First-principles data

formula  symmetry  case  functional  remark  calculated smallest direct gap [eV]  measured
MgSnZn2O4  P-42m, No. 111  uniaxial [001] strain of +1.6%  mBJ  -  1.694  -
SnGe3O8  Cmmm, No. 65  -  GGA-PBE  -  1.201  -
GaAl2PAs2  I-4m2  +3% biaxial strain in the (001) plane  GW (G0W0@PBE)  -  1.633  -
Sc4InN5  Immm, No. 71  -  HSE03  -  1.711  -
La2O3  P6/mmm, No. 191  initially P-62m  HSE06@PBE  -  3.533  La2O3 (C-form, Ia-3): optical gap 5.6 eV (film, onset of strong absorption, UV absorption edge)
Ge2SeTe  R-3m  -  SCAN  -  0.249  -
GaAl2As3  I-4m2, No. 119  -  GW (G0W0@PBE)  -  1.905  -
Bi4S3Te3  -  two-dimensional crystal  HSE06@PBE  -  1.160  -
rock-salt SrS  Fm-3m, No. 225  ε_biax = +3.6% in the (110) plane  GGA-PBE  -  2.851  unstrained SrS (NaCl type, Fm-3m): smallest direct gap 4.83 eV (single crystal, 2 K, direct gap at X point)
SnMoS4  P-6m2  -1% biaxial strain in the (0001) plane  B3LYP  -  2.267  -
zinc-blende HfC  F-43m  -  PBE0@PBE  doubtful: the step to a band edge, which was taken from another method's bands, may not hold here  1.492  -
cubic Rb2PtI6  -  ε_biax = -1.5% in the (001) plane  HSE06 hybrid DFT  -  1.088  unstrained Rb2PtI6 (Fm-3m): optical gap 1.33 eV (powder)
Cd3Zn3Se2Te4  P3m1, No. 156  uniaxial [1-100] strain of +3%  GLLB-SC  -  0.586  -
calcite-type VBO3  -  AFM stacking of FM (0001) layers  vdW-DF-C09  doubtful: the gap is so narrow that the bands may be crossed or inverted  0.262  -
CuAlF4  Cmmm, No. 65  at 1 GPa  PBE+D3(BJ)  -  0.595  -
W2Se3Te  -  two-dimensional crystal, uniaxial strain εyy = +3%, y in-plane and ⊥ shortest lattice vector  GGA-PBE  -  1.383  -